We ran PBE0@PBE on a two-dimensional crystal of alpha-germanium monosulfide (2 ML) and found that its ionization energy is 5.55 eV. Experimentally, GeS (orthorhombic (GeS-type, Pnma)) has an ionisation energy of 5.7 eV (photoemission). When neutral Ga on the Al site (GaAl) in indium gallium aluminum phosphide (InGaAl2P4) (I-42m, No. 121) (40-atom host supercell) is calculated with r²SCAN, the mean outward NN displacement Δr around the defect is -0.001 Å and the maximum host-atom displacement is 0.004 Å.